Task: estimate the DFT-PBE result for beta-tin Ge (space group I41/amd).
Answer: density of states within about 0.2 eV of the Fermi energy 0.412 states/eV per atom, mean magnitude of the group velocity on the Fermi surface 13.28 10⁵ m/s, modulus of rigidity (Hill average) 35.61 GPa, VRH Young's modulus 91.24 GPa, relative energy E_rel (reference: P43212 structure) 79.61 meV per atom and ν (Hill average) 0.281
In the lab, Ge (Fd-3m) shows a shear modulus of 54.8 GPa, a Young's modulus of 138 GPa and a Poisson's ratio of 0.28.

Task: estimate the DFT (LDA) result for Sc3InAlN5 (space group I4mm) (remark: doubtful: it includes the strain energy of another functional's geometry).
Answer: heat of formation -1.7 eV per atom

Task: estimate the DFT-PBE result for MnFe2Co2 (space group Fmmm, no. 69) (+2.25% biaxial strain in the (001) plane, other dimensions held).
Answer: density of states within about 0.2 eV of the Fermi energy 1.007 states/eV per atom, spin polarisation near the Fermi level 7.39 % and maximum site-projected spin moment 2.533 μB

Task: estimate the r2SCAN+rVV10 result for WMo2O6 (space group P3m1, no. 156).
Answer: hole conductivity effective mass (directional harmonic mean) 0.523 mₑ

Q: What does DFT-HSE06 give for a 2D sheet of boron nitride (BN)?
A: The ionization potential (IP) is 6.6 eV.

Task: estimate the MACE-MPA-0 (machine-learned potential) result for CsRbMg2Cl6 (space group P-6m2) (-2% biaxial strain in the (0001) plane).
Answer: strain energy 2.428 meV per atom and avg. in-plane stress (+ = tension) -0.722 GPa

Task: estimate the r2SCAN+rVV10 result for copper(II) selenide (CuSe) (space group P4/nmm, no. 129) (+1.6% uniaxial strain along [110]).
Answer: V/N 19 A^3/atom
Experiment gives unstrained CuSe (P63/mmc) a volume of 19.31 Å³/atom (diffraction).

Q: What does DFT-PBEsol give for LaAl2GaO6 (space group R3, no. 146)?
A: The compression modulus is 189 GPa.

Task: estimate the DFT-r2SCAN result for NiAs-type chromium monotelluride (space group P63/mmc, no. 194) (spins ferromagnetic).
Answer: magnetic moment per atom 2.0 μ_B/atom
In experiments on CrTe (P63/mmc), the saturation moment per atom is 1.065 μB (10 K, magnetisation against field).

Q: What does DFT (LDA) give for PtPdSi (space group F-43m, no. 216) (+3% uniaxial strain along [001])?
A: The V/N is 15 A^3/atom.

Task: estimate the DFT-PBE result for Sc2Ni5B4 (space group Pbam, no. 55).
Answer: magnetic moment per atom 0.0 μ_B/atom

Q: What does DFT-PBEsol give for Al3GaSb2As2 (space group Cmm2)?
A: The lattice parameter a is 8.363 Å, the b-axis lattice constant is 8.365 Å, the c is 5.923 Å, the density ρ is 4.360 g cm⁻³, the mean nearest-neighbor separation is 2.528 Å and the distance from antimony to the closest atom in its first coordination shell is 2.616 Å.